Computed values

Compound	Symmetry	Case	Method	Remark	Result	lab value
Ba₂GaO₆Ta	No. 123	(100)-plane biaxial strain: +1.2%	HSE06@PBE	-	calculated bandgap 3.17 eV	-
AlAs₈Ga₄In₃	No. 6	-	PET-OMat-S (machine-learned potential)	-	E_form -0.30 eV/atom	-
BaO₆SrZr₂	No. 38	(010)-plane biaxial strain: -3%	PET-OMat-S (machine-learned potential)	-	mean atomic volume 14.3 A^3/atom	-
CrMo₂N₄W	No. 156	-4.5% strain applied along the [0001] axis	r2SCAN	-	density of states N(E) averaged over approximately E_F ± 0.2 eV 0.511 states/eV per atom	-
PtSn₂Te₈Zr	No. 12	-	PET-OMAD-S (machine-learned potential)	-	mean atomic volume 29.8 A^3/atom	-
scandia	No. 160	at 4 gigapascals	rigid-ion Morse (force field)	-	mean atomic volume 12.4 A^3/atom	Sc2O3 (Ia-3) at ambient pressure: volume 11.89 Å³/atom (296 K, diffraction)
Pd3Si2	P-6m2	-	PBEsol	without LO-TO splitting	highest Γ-point phonon frequency 405 1/cm	-
Mo₂ReSe₈W	No. 187	(0001)-plane biaxial strain: +2%, cell clamped out of plane	PBE+D3(BJ)	-	average nearest-neighbor distance 2.536 Å; shortest W nearest-neighbour distance 2.546 Å; first-shell W bond distance (max.) 2.546 Å	-
HfZrN2	P4/mmm	P4/mmm order with 67% unlike pairs	PBEsol	-	density of states N(E) averaged over approximately E_F ± 0.4 eV 0.310 states/eV per atom; ΔE relative to the P4mm configuration 3.242 meV/atom	-
Ga3PSb2	P3m1	on the lattice of Ga3AsSb2	LDA	-	density of states N(E) averaged over approximately E_F ± 0.2 eV 0.049 states/eV per atom	-
PbSiGe2	P-4m2	on the lattice of SnSiGe2	r2SCAN	-	density of states N(E) averaged over approximately E_F ± 0.2 eV 0.042 states/eV per atom; G_VRH 37.33 GPa; isotropic Young's modulus in the Voigt–Reuss–Hill (VRH) scheme 95.61 GPa; elastic stiffness c11 131.9 GPa; elastic stiffness c12 32.04 GPa; elastic stiffness c13 54.51 GPa	-
F₂HfI₂	No. 65	at 0.5 gigapascals	LDA	-	calculated smallest valence-to-conduction band gap at the same k-point 1.327 eV	-
platinum dialuminide	No. 139	(001)-plane biaxial strain: -3%, cell clamped out of plane	PBE	without LO-TO splitting	highest Γ-point phonon frequency 441 1/cm	-
PbPt₂S₂Te	No. 115	(100)-plane biaxial strain: -0.8%	PBE	-	mean atomic volume 24.8 A^3/atom	-
S₇SeW₄	No. 8	(100)-plane biaxial strain: -2.4%	HSE06@PBE	-	calculated bandgap 1.38 eV	-
CsCl-type AuMg	-	(111)-plane biaxial strain: -3%	WC	-	density of states N(E) averaged over approximately E_F ± 0.2 eV 0.284 states/eV per atom; mean magnitude of the group velocity on the Fermi surface 13.37 10⁵ m/s	-
Mo4Se3Te5	P3m1	-	rev-vdW-DF2	-	cell parameter a 3.447 Å; lattice constant c 27.35 Å; crystallographic density D_x 7.427 g/cm^3; average nearest-neighbor distance 2.641 Å; shortest Se nearest-neighbour distance 2.562 Å; first-shell Se bond distance (max.) 2.563 Å	-
CSi5N8	R-3m	-	MACE-MPA-0 (machine-learned potential)	-	bulk modulus B_0 295 GPa	-
La₂Pd₂SnZn	No. 7	-	PET-OMAD-S (machine-learned potential)	-	G_VRH 19.41 GPa; isotropic Young's modulus in the Voigt–Reuss–Hill (VRH) scheme 53.13 GPa	-
MoSe₈W₃	-	two-dimensional structure	PBEsol	-	average nearest-neighbor distance 2.523 Å; vertical height h between the lowest and highest atoms 3.345 Å; cell parameter a 6.545 Å; mean distance d_avg of the 3 nearest atoms from the Se site 2.523 Å	-
Re₂S₃Se	-	two-dimensional structure	PBEsol	-	density of states N(E) averaged over approximately E_F ± 0.2 eV 0.249 states/eV per atom	-
Sn3Ge2Si	Cm	-1.2% uniaxial strain along [100]	PET-MAD-S 1.6 (machine-learned potential)	-	elastic strain energy 1.007 meV/atom; uniaxial tensile stress (negative in compression) -0.976 GPa	-
AlO₃Y	No. 156	-	vdW-DF-cx	-	lowest optical phonon frequency at Γ (imaginary shown as negative) 149.9 1/cm	-
La2Co2O3Se2	I4/mmm	spins alternating (101) planes	PBEsol	-	largest single-site spin moment (m_max) 1.498 Bohr magnetons	La2Co2O3Se2 (I4/mmm): ordered moment 3.53 μB (for Co, neutron powder diffraction)